Crystal & Space group & Case & Theory & Remark & Result & lab value \\
\hline
Bi$_{3}$VO$_{7}$ & #2 & - & r2SCAN+rVV10 & - & density 7.95 g/cm³; energy above competing phases -13 meV/atom; cohesive energy 4.77 eV/atom & - \\
(111) zirconium surface & #225 & - & r2SCAN meta-GGA & - & work function 4.33 eV & Zr (phase not stated): work function 4.12 eV (Richardson value, thermionic emission) \\
In2MoO6 & P42/mnm & - & r2SCANh & - & theoretical least direct gap 2.18 eV; theoretical band gap with spin-orbit coupling 2.18 eV; density 6.39 g/cm³ & - \\
GdBiTe$_{3}$ & #160 & temperature: 300 & Boltzmann equation in PET-OMat, on a structure that the potential relaxed and DFT didn't & without scattering by spins & mean lattice thermal conductivity at 300 K by the Boltzmann equation in a learned potential 1.67 W/(m K); lattice thermal conductivity in its best direction at 300 K by the Boltzmann equation in a learned potential 2.26 W/(m K); lattice thermal conductivity in its worst direction at 300 K by the Boltzmann equation in a learned potential 0.48 W/(m K); ratio of the best direction's lattice thermal conductivity to the worst's at 300 K by the Boltzmann equation in a learned potential 4.67; mean lattice thermal conductivity with one isotope of each element at 300 K by the Boltzmann equation in a learned potential 1.68 W/(m K); lattice thermal conductivity along a at 300 K by the Boltzmann equation in a learned potential 2.26 W/(m K) & - \\
Ni$_{4}$Sb$_{3}$Se$_{5}$ & #146 & - & r2SCAN+rVV10 & - & bulk modulus 102 GPa & - \\
Nb6Si5 & Ibam & (121) surface & r2SCAN meta-GGA & - & work function 4.01 eV & - \\
wurtzite AlN & P63mc & - & r2SCAN, for one domain at 0 K & - & size of the longitudinal piezoelectric coefficient d along c 5.0 pC/N & - \\
FeSi-type RuGe & - & - & HSE06 hybrid DFT & - & lattice thermal conductivity in its best direction at 300 K by the Boltzmann equation in HSE06 11.69 W/(m K); rise in the lattice thermal conductivity in HSE06 at 300 K with one isotope of each element 6.2 % & - \\
NaSrBP$_{2}$O$_{8}$ & #9 & - & r2SCAN meta-GGA & - & magnetic moment 0.00 μB per atom & - \\
CsI$_{2}$F & #123 & - & G0W0 from r2SCAN (with r2SCAN's spin-orbit coupling added) & - & theoretical least direct gap by G0W0 with spin-orbit coupling 3.09 eV; theoretical excess of the least direct gap over the band gap by G0W0 with spin-orbit coupling 0.00 eV & - \\
Ba3Co(CN)3 & P63/m & temperature: 300, mass of: Co, mass: 192.2 & Boltzmann equation in r2SCAN, with Co's mass set to 192.2 & - & mean lattice thermal conductivity at 300 K by the Boltzmann equation in r2SCAN, with one element's mass changed 2.97 W/(m K); lattice thermal conductivity in its best direction at 300 K by the Boltzmann equation in r2SCAN, with one element's mass changed 4.08 W/(m K); lattice thermal conductivity in its worst direction at 300 K by the Boltzmann equation in r2SCAN, with one element's mass changed 2.42 W/(m K); ratio of the best direction's lattice thermal conductivity to the worst's at 300 K by the Boltzmann equation in r2SCAN, with one element's mass changed 1.69; mean lattice thermal conductivity with one isotope of each element at 300 K by the Boltzmann equation in r2SCAN, with one element's mass changed 2.98 W/(m K); mean width of the phonons, as a share of their frequency, at 300 K by the Boltzmann equation in r2SCAN, with one element's mass changed 3.17 % & - \\
MgInGaO$_{4}$ & #160 & - & r2SCAN meta-GGA & - & bulk modulus 169 GPa & - \\
Cs$_{2}$Li$_{2}$As & #139 & - & r2SCAN meta-GGA & - & least plasma energy over polarisations 0.50 eV; ratio of the second-greatest to the greatest of the three principal plasma energies 1; share of sunlight that a flat surface absorbs 79 %; transmittance of daylight through a film 10 nm thick 81 %; plasmonic quality −ε1/ε2 at 633 nm 0.00; reflectance at 633 nm 17 % & - \\
ZrTi3N4 & Pm-3m & - & r2SCAN meta-GGA & - & density 5.89 g/cm³; energy above competing phases 74 meV/atom; cohesive energy 6.73 eV/atom; states at Fermi level 0.41 per eV per atom & - \\
Bi$_{3}$AsS$_{3}$ & #11 & - & r2SCAN+D4 & - & magnetic moment 0.00 μB per atom & - \\
MgBeSn2P4 & I-4 & (116) surface & r2SCAN+rVV10 & may be polar & surface energy 1.05 J/m² & - \\
HfTi$_{2}$N$_{4}$ & #63 & - & HSE06 with spin-orbit coupling & - & theoretical band gap 0.00 eV & - \\
(103) ThNbC$_{2}$ surface & #62 & - & r2SCAN+rVV10 & - & surface energy 2.27 J/m² & - \\
(101) InAsTe$_{3}$ surface & #11 & - & r2SCAN meta-GGA & - & surface energy 0.03 J/m² & - \\
γ-calcium orthogermanate & - & - & r2SCAN meta-GGA & - & lattice thermal conductivity along a at 300 K by the Boltzmann equation in r2SCAN 5.12 W/(m K); lattice thermal conductivity along b at 300 K by the Boltzmann equation in r2SCAN 7.94 W/(m K); lattice thermal conductivity along c at 300 K by the Boltzmann equation in r2SCAN 8.06 W/(m K); free path beyond which half of the heat is carried at 300 K by the Boltzmann equation in r2SCAN 47.9 nm; mean lattice thermal conductivity with one isotope of each element at 300 K by the Boltzmann equation in r2SCAN 7.17 W/(m K); share of the heat-carrying phonons' scattering that is by four-phonon collisions at 300 K by the Boltzmann equation in r2SCAN 3.4 % & Ca2GeO4 (cunyite, Pnma): thermal conductivity 0.03 W/(cm K) (298 K, Cr4+-doped laser crystal) \\
(10-10) Mg$_{3}$Ag surface & #194 & - & r2SCAN meta-GGA & - & work function 3.77 eV & - \\
Zr2CuGe4 & Cmcm & (041) surface & r2SCAN+rVV10 & - & surface energy 1.69 J/m² & - \\
CsPN$_{2}$ & #64 & - & r2SCAN meta-GGA & - & shear modulus 19 GPa; Young's modulus 47 GPa & - \\
Lu$_{2}$WO$_{6}$ & #13 & temperature: 300 & HSE06 hybrid DFT & - & lattice thermal conductivity in its best direction at 300 K by the Boltzmann equation in HSE06 5.06 W/(m K); mean lattice thermal conductivity with one isotope of each element at 300 K by the Boltzmann equation in HSE06 4.51 W/(m K); share of the heat-carrying phonons' scattering that is by four-phonon collisions at 300 K by the Boltzmann equation in HSE06 4.8 %; free path beyond which half of the heat is carried at 300 K by the Boltzmann equation in HSE06 45.6 nm; lattice thermal conductivity along a at 300 K by the Boltzmann equation in HSE06 4.36 W/(m K); lattice thermal conductivity along b at 300 K by the Boltzmann equation in HSE06 5.06 W/(m K) & - \\
Mg2CdO3 & P-3m1 & temperature: 300, mass of: Cd, mass: 24.3 & Boltzmann equation in r2SCAN, with Cd's mass set to 24.3 & - & share of the lattice thermal conductivity that is tunnelling between modes at 300 K by the Boltzmann equation in r2SCAN, with one element's mass changed 3.01 %; share of the heat-carrying phonons' scattering that is by four-phonon collisions at 300 K by the Boltzmann equation in r2SCAN, with one element's mass changed 10.6 %; free path beyond which half of the heat is carried at 300 K by the Boltzmann equation in r2SCAN, with one element's mass changed 15.0 nm; lattice thermal conductivity along a at 300 K by the Boltzmann equation in r2SCAN, with one element's mass changed 19.23 W/(m K); lattice thermal conductivity along b at 300 K by the Boltzmann equation in r2SCAN, with one element's mass changed 19.23 W/(m K); lattice thermal conductivity along c at 300 K by the Boltzmann equation in r2SCAN, with one element's mass changed 18.78 W/(m K) & - \\
Ca$_{2}$NiWO$_{6}$ & #14 & double counting: following, kelvin: 600 & r2SCAN+DMFT at 600 K, paramagnetic & - & paramagnet's gap by DMFT 3.4 eV; paramagnet's largest lasting local moment along one axis by DMFT 1.86 μB; largest instantaneous local moment along one axis by DMFT 1.90 μB & - \\
(111) Cu3Au-type NiPt$_{3}$ surface & - & - & r2SCAN meta-GGA & - & surface energy 1.70 J/m² & - \\
GaSI & #88 & - & r2SCAN+rVV10 & - & static dielectric constant 6.4 & - \\
(411) Ir$_{5}$Pt$_{4}$ surface & #139 & - & r2SCAN meta-GGA & - & surface energy 2.25 J/m² & - \\
magnesium oxide & #216 & - & r2SCAN, of the electrons alone, at long wavelengths & - & birefringence 0.000; refractive index 1.688 & MgO (Fm-3m): refractive index 1.71 (at 2000 nm) \\
barium dititanate & #5 & - & r2SCAN meta-GGA & - & volume 12.8 Å³ per atom & volume 12.70 Å³/atom (293 K, diffraction) \\
Er$_{6}$BeS$_{5}$ & #12 & - & r2SCAN meta-GGA & - & phonon-limited resistivity at 300 K along the best direction in r2SCAN 26.68 μΩ cm & - \\